DFT results

When ZnGaNS (Pmc21) is calculated with SevenNet-l3i5 (machine-learned potential), the volume per atom is 16 Å3/atom.

We ran MACE-MPA-0 (machine-learned potential) on NaMn3O6 (C2/m) and found that its volume per atom is 13 Å3/atom.

When C3HfTaV (I4mm) is calculated with SevenNet-l3i5 (machine-learned potential), the volume per atom is 11 Å3/atom.

When Mg7HgS2Te6 (Pm) is calculated with r²SCAN, the volume per atom is 31 Å3/atom.

We ran r²SCAN on AlTa2 (I41/amd) and found that its volume per atom is 17 Å3/atom.

When Mg6SSe4Te (Cm) is calculated with PBEsol, the volume per atom is 27 Å3/atom.

When IrSiY2 (Amm2) is calculated with PBEsol, the volume per atom is 21 Å3/atom.

When CdMgSeTe (R3m) is calculated with PET-MAD-S 1.6 (machine-learned potential), the volume per atom is 31 Å3/atom.

We ran vdW-DF3-opt1 on HgK2SnTe4 (I-42m) and found that its volume per atom is 33 Å3/atom.

We ran r²SCAN on GePd2Sc2 (C2/c) and found that its volume per atom is 18 Å3/atom.

We ran PET-OMat-S+D3(BJ) (machine-learned potential) on NaLiC2N2 (Pmc21) (remark: doubtful: it relaxed to a cell whose proportions differ from the given one's by over 8%) and found that its volume per atom is 19 Å3/atom.

We ran HSE06 on Co2Ge3O8 (C2/m) and found that its volume per atom is 10 Å3/atom.

When rocksalt CaSe is calculated with r²SCAN, the volume per atom is 26 Å3/atom.

When Cd4S4SeZn (R3m) is calculated with r2SCAN+D4, the volume per atom is 25 Å3/atom.

We ran r²SCAN on TaW2Mo (Immm) and found that its volume per atom is 16 Å3/atom.

We ran PET-OMat-S (machine-learned potential) on Co4FeMn5 (P4/mmm) and found that its volume per atom is 11 Å3/atom.

We ran r²SCAN on Zr2CoNiBi2 (P-4m2) and found that its volume per atom is 20 Å3/atom.

When AgFRaS (P4/nmm) is calculated with PET-MAD-S 1.6 (machine-learned potential), the volume per atom is 23 Å3/atom.

We ran PBEsol on Al2NP (Pmn21) and found that its volume per atom is 15 Å3/atom.

We ran PBEsol on Cs6RbKAu4P4 (Cm) and found that its volume per atom is 32 Å3/atom.

When Al3Ti2Zr3 (C2) is calculated with PBEsol, the volume per atom is 18 Å3/atom.

In experiments on MoNiP (P-62m), the volume is 12.24 Å³/atom (diffraction). We ran PBEsol on MoNiP (P-62m) and found that its volume per atom is 12 Å3/atom.

When Mg6Zn2SeS5Te2 (Fmm2) is calculated with SevenNet-0 (machine-learned potential), the volume per atom is 25 Å3/atom.

We ran r2SCAN+rVV10 on Cl6Li2RbY (R-3) and found that its volume per atom is 28 Å3/atom.

When CsO2Tl (C2/m) is calculated with SevenNet-0 (machine-learned potential), the volume per atom is 19 Å3/atom.

We ran HSEsol on CdPd3PtZn (I4/mmm) and found that its volume per atom is 15 Å3/atom.

When CsNdS2 (R-3m) is calculated with PBEsol, the volume per atom is 30 Å3/atom.

When Ni2Se2Y7 (Imm2) is calculated with r²SCAN, the volume per atom is 25 Å3/atom.

We ran SevenNet-0 (machine-learned potential) on La5YAg4 (P4/mmm) and found that its volume per atom is 30 Å3/atom.

We ran r2SCAN+D3(BJ) on Mo2Se6Ta (Cm) and found that its volume per atom is 21 Å3/atom.

In experiments on GaMg (I41/a), the volume is 19.16 Å³/atom (diffraction). We ran PET-OMAD-S (machine-learned potential) on GaMg (P-6m2) and found that its volume per atom is 19 Å3/atom.

Experimentally, AgNbRb2S4 (Fddd) has a volume of 29.60 Å³/atom (diffraction). We ran r2SCAN+D3(BJ)-ATM on AgNbRb2S4 (Fddd) and found that its volume per atom is 29 Å3/atom.